First-principles data

Q: What does HSE06, corrected for spin-orbit coupling give for antifluorite Li2Te?
A: The calculated VBM–CBM gap is 2.89 eV.

Task: estimate the r2SCAN+D4 result for rhombohedral Bi2Se3 [R-3m].
Answer: longitudinal acoustic velocity (vL) 2.74 km s⁻¹, shear-wave speed 1.59 km s⁻¹ and θ_Debye 163 K
Measurements on it find a Debye temperature of 182 K (0 K).

Task: estimate the RPBE result for L21 AlMn2V.
Answer: formation energy per atom -0.31 eV per atom

Task: estimate the revPBE+D3 result for zinc-blende AlP [F-43m].
Answer: lattice constant a 5.423 Å
In experiments on it, a = 5.463 Å (synthesised from stoichiometric elements, X-ray diffraction).

Task: estimate the revPBE+D3 result for alpha-quartz-type AsGaO4 [P3121].
Answer: volume 13.8 Å^3/atom
In the lab, it shows a volume of 13.61 Å³/atom (173 K, diffraction).

Q: What does HSE06 give for α-SSn?
A: The calculated VBM–CBM gap is 1.33 eV.
In experiments on SSn (Pnma), the band gap is 1.07 eV (orthorhombic, ceramic).

Task: estimate the BLYP result for tetragonal ClNa3O4W [P4/nmm].
Answer: formation energy per atom -2.27 eV per atom

Q: What does r2SCAN+D4 give for cubic O2Ru [Pa-3]?
A: The bulk modulus B0 is 268 GPa.
Experiment gives it a bulk modulus of 399 GPa (cubic Pa-3).

Task: estimate the PBE result for filled skutterudite CeRu4Sb12.
Answer: spin moment per Ce atom 0.65 μB

Task: estimate the rVV10 result for hexagonal WC [P-6m2].
Answer: volume 10.8 Å^3/atom
In the lab, WC (P-6m2) shows a volume of 10.38 Å³/atom (diffraction).

Task: estimate the optB88-vdW result for RbBa2P5O15 [Pc].
Answer: formation energy per atom -2.62 eV per atom

Q: What does an optimally tuned hybrid with spin-orbit coupling give for monoclinic KSb [P21/c] (after r2SCAN+rVV10 structural relaxation)?
A: The calculated VBM–CBM gap is 1.42 eV.
Experimentally, it has a band gap of 0.9 eV.

Task: estimate the r2SCAN-L result for cubic perovskite CaCl3Cs.
Answer: calculated minimum direct band gap 6.07 eV

Q: What does BEEF-vdW give for CdCl2-type Cl2Ni [R-3m]?
A: The lattice constant a is 3.533 Å and the cell parameter along the c axis is 18.059 Å.
When it is measured, a = 3.47 Å.

Q: What does LC-ωPBE give for MnO3Ti-I (after r2SCAN+U structural relaxation)?
A: The calculated minimum direct band gap is 8.95 eV.

Task: estimate the HSE06+D3 result for cubic double perovskite Ba2O6TaY (remark: of the electrons alone, at long wavelengths).
Answer: RI 2.02 and birefringence magnitude 0.000

Q: What does SCAN give for D022 TiAl3 [I4/mmm]?
A: The lattice constant a is 3.819 Å and the cell parameter along the c axis is 8.562 Å.
In experiments on it, a = 3.85, c = 8.6 Å (TiAl3 type (DO22)).

Task: estimate the MS2 result for inverse spinel CoGa2O4 [Imma].
Answer: lattice constant a 5.773 Å, b-axis length 5.957 Å and cell parameter along the c axis 8.377 Å

Task: estimate the BLYP result for cubic perovskite F3MnRb.
Answer: electronic contribution to the dielectric constant 2.62
In experiments on it, the electronic permittivity is 2.09 (single crystal, infrared reflectivity at room temperature).

Task: estimate the vdW-DF-cx result for hexagonal Ge3Ti5 [P63/mcm].
Answer: spin moment per Ti atom 0.00 μB

Task: estimate the B3LYP result for TbVO4 [I41/amd].
Answer: C33 312 GPa, C44 48.6 GPa and C66 19.0 GPa
Measurements on it find a C66 of 13.1 GPa.

Q: What does r2SCAN+D3 give for beta-K2O4S?
A: The maximum Gamma-point phonon wavenumber with the LO-TO correction is 1194 cm⁻¹.

Q: What does vdW-DF-cx give for rutile CoF2?
A: The formation energy per atom is -1.69 eV per atom.
Experimentally, CoF2 (P42/mnm) has a formation enthalpy of -692 kJ/mol (single crystal, 298 K).

Task: estimate the revPBE+D3 result for tetragonal Si2W [I4/mmm].
Answer: bulk modulus B0 246 GPa
Experimentally, it has a bulk modulus of 222 GPa.